DFT results

[DFT (PBEsol)] Cr3Sr2As2O2 (space group C2): average DOS within approximately ±0.4 eV of the Fermi level = 0.508 states/eV per atom, electron spin polarization in an energy window around EF = 39.11 %, highest spin magnetic moment among all atomic sites = 2.702 μB; vs measured: Cr3Sr2As2O2 (I4/mmm): ordered moment 3.34 μB (for Cr, neutron powder diffraction)
[DFT (PBEsol)] AlMo4W2Ti (space group R-3m), neutral antisite W on the Ti sublattice, 32-atom supercell, elemental reference states: formation energy E_f = 0.26 eV
[DFT (PBEsol)] trigonal Fe3B7O13Cl boracite, neutral vacancy on the B sublattice (site 2 of 3), 48-atom supercell, elemental reference states: formation energy E_f = 5.26 eV
[vdW-DF3-opt1] Au2GeBi2 (space group P-1), (010) surface plane, film thickness 18.0 Å: average DOS within approximately ±0.2 eV of the Fermi level = 0.425 states/eV per atom
[r2SCAN meta-GGA] LaSeCl (space group Pnma), neutral vacancy on the La sublattice, 24-atom supercell, elemental reference states: formation energy E_f = 9.05 eV
[r2SCAN meta-GGA] SnVNbTi (space group F-43m) (remark: doubtful): net spin moment = 0.00 μB per atom
[DFT (PBEsol)] AlGd3MgS7 (space group P63), neutral vacancy on the Gd sublattice, supercell size: 24 atoms (remark: doubtful): cell spin magnetic moment = 33.23 μB, highest spin magnetic moment among all atomic sites = 6.919 μB
[r2SCAN meta-GGA] Cu4Pt7 (space group P-1): formation energy from the elements = -0.13 eV atom⁻¹